Computed values

At the PET-OMat-S (machine-learned potential) level, Ga1 In2 O6 Y1 (P-6m2) shows a Hill-averaged shear modulus G_H of 46.29 GPa, an aggregate Young's modulus Y (VRH) of 125.2 GPa, a single-crystal elastic constant C11 of 208.7 GPa, a single-crystal elastic constant C12 of 143.9 GPa, a single-crystal elastic constant C13 of 91.69 GPa and a single-crystal elastic constant C33 of 205.9 GPa.

According to GGA-PBEsol, LiNbO3-type magnesium metasilicate (under an applied pressure of 6 GPa) (remark: without LO-TO splitting) has a maximum zone-center phonon frequency (no LO-TO splitting) of 862 cm^-1. In the lab, MgSiO3 (R-3) at ambient pressure shows a highest zone-centre phonon of 802 cm⁻¹ (powder, 293 K, Raman spectroscopy).

At the r²SCAN level, ordered Hf0.5Zr1.5Hg (P4mm) (fixed HfZr3Pt2 cell) shows a density of states N(E) averaged over approximately E_F ± 0.2 eV of 0.835 states/eV per atom.

At the r2SCAN+rVV10 level, Cl6 In2 Pb1 (R3) shows a m_e* of 1.27 m_e.

According to mBEEF, LiPd2Cu9 (P-3m1) has a heat of formation of -0.11 eV per atom.

According to HSE, Cl4 Cs2 Yb1 (I4/mmm) (ε_biax = +1.5% in the (001) plane) (remark: without LO-TO splitting) has a maximum zone-center phonon frequency (no LO-TO splitting) of 206 cm^-1.

According to r2SCAN+D3(BJ), Na2CaCl4 (C2/m) has a heat of formation of -2.40 eV per atom.

According to GGA-PBEsol, gadolinium scandium oxide (Pnma) (uniaxial strain ∥ [100]: +1%) has a min. optical phonon freq. at Γ (imag. as negative) of 80.21 cm^-1.

According to GGA-PBEsol, Cd1 Ga4 P4 Se1 (R3m) has an atomic volume of 21.4 Å^3/atom.

According to PBEsol+SOC, Ge5S2Se2Te (R3m) (remark: doubtful: the gap is so narrow that the bands may be crossed or inverted) has a calculated direct band gap of 0.561 eV.

At the LDA level, As1 Bi1 O4 Y4 (Cmmm) shows a heat of formation of -3.00 eV per atom.

According to vdW-DF2, S1 Sb4 Se4 Te1 (P2/m) has a calculated direct band gap of 0.180 eV.

According to PET-OMAD-S (machine-learned potential), Li1 O4 Rb1 W1 (I-4) (uniaxial strain ∥ [001]: -2.4%) (remark: without LO-TO splitting) has a maximum zone-center phonon frequency (no LO-TO splitting) of 938 cm^-1.

According to PET-OMAD-S (machine-learned potential), HgCd2S2Se (Imm2) has a heat of formation of -0.47 eV per atom.

According to GGA-PBEsol, B19 MoRh (Pmma) (+1.5% [100]/[001] shear strain) (remark: without LO-TO splitting) has a maximum zone-center phonon frequency (no LO-TO splitting) of 225 cm^-1.

According to DD-r2SCANH, La3Au3SbAs2H3 (R3) has a calculated band gap of 0.86 eV.

At the r²SCAN level, Br5 Ga1 K4 (I4) (ε_biax = +2% in the (001) plane) shows an elastic strain energy of 3.270 meV atom⁻¹ and a mean in-plane normal stress in the tension-positive convention of 0.706 GPa.

According to r²SCAN, 2H delafossite YCuO2 (remark: without LO-TO splitting) has a maximum zone-center phonon frequency (no LO-TO splitting) of 737 cm^-1.

According to PET-OMAD-S (machine-learned potential), Ga2 Ge3 La4 Pb3 (C2) has a min. optical phonon freq. at Γ (imag. as negative) of -45.60 cm^-1.

At the HSE level, antifluorite dimagnesium silicide (+2.4% [001] uniaxial strain, lateral dimensions fixed) (remark: without LO-TO splitting) shows a maximum zone-center phonon frequency (no LO-TO splitting) of 270 cm^-1. When unstrained Mg2Si (Fm-3m) is measured, the highest zone-centre phonon is 267 cm⁻¹ (at 300 K).

At the vdW-DF-C09 level, Al3 Ga3 P4 Sb2 (Pmm2) (remark: doubtful: it includes the strain energy of another functional's geometry) shows a heat of formation of -0.33 eV per atom.

At the PET-MAD-S 1.6 (machine-learned potential) level, Cu2 S2 Se1 Si1 (Imm2) shows a heat of formation of -0.51 eV per atom.

At the r2SCAN+SOC level, Al8 Nb3 Y1 (R3m) shows an atomic volume of 16.8 Å^3/atom.

At the evGW0@r2SCAN level, B1 Ga1 In4 P6 (C222) shows a calculated direct band gap of 1.402 eV.

According to vdW-DF-cx, zinc indium selenide (R3m) has a Hill-averaged shear modulus G_H of 12.56 GPa, an aggregate Young's modulus Y (VRH) of 34.71 GPa, a single-crystal elastic constant C11 of 75.06 GPa, a single-crystal elastic constant C12 of 40.86 GPa, a single-crystal elastic constant C13 of 32.60 GPa and a single-crystal elastic constant C33 of 79.99 GPa.

At the r²SCAN level, CuAl2-type Ta2Ni (ε_biax = +1% in the (100) plane) shows a c lattice constant of 4.891 Å, a mass density of 14.91 g/cm³, an average nearest-neighbor distance of 2.563 Å, a shortest bond length from Ta to its first coordination sphere of 2.622 Å, a longest center-to-vertex distance in the Ta coordination polyhedron of 3.320 Å and a perpendicular strain ε_⊥ along the (100) normal of -0.926 %. As measured, unstrained Ta2Ni (I4/mcm) has a = 6.216, c = 4.872 Å (diffraction).

According to r²SCAN, Cd1 Cl6 Cs2 Sr1 (Fm-3m) (ε_biax = +1.6% in the (110) plane, all other strains zero) has an average nearest-neighbor distance of 2.909 Å, a shortest bond length from Cs to its first coordination sphere of 3.858 Å and a longest center-to-vertex distance in the Cs coordination polyhedron of 3.926 Å.

At the r2SCAN+D3(BJ) level, HfSiSe4 (I41/amd) shows a low-frequency dielectric constant of 16.4.

At the r²SCAN level, HfTiNbGe (P4mm) (remark: without LO-TO splitting) shows a maximum zone-center phonon frequency (no LO-TO splitting) of 253 cm^-1.

According to mBJ, Fe1 Li1 O6 Sn1 Zr1 (R3) (remark: not the ground state) has a m_e* of 2.17 m_e.

According to HSE, Mo3 Nb1 W1 (Cmcm) has a bulk elastic modulus of 277 GPa.

At the r²SCAN level, Co6 Cr1 Mo2 Zn3 (Cmmm) (fixed CrMo2Ir6Zn3 cell) shows a min. optical phonon freq. at Γ (imag. as negative) of 89.70 cm^-1.